First-principles data

According to HSE06@PBE, Ca3SeTe2 (P-6m2) has a calculated band-gap energy of 2.38 eV.
According to hybrid DFT (HSE06), α-Si3N4 (P31c) ((0001) in-plane biaxial strain of -1%) has a calculated band-gap energy of 6.29 eV. Experiment gives unstrained Si3N4 (P31c) an optical gap of 5.6 eV (powder, diffuse reflectance edge).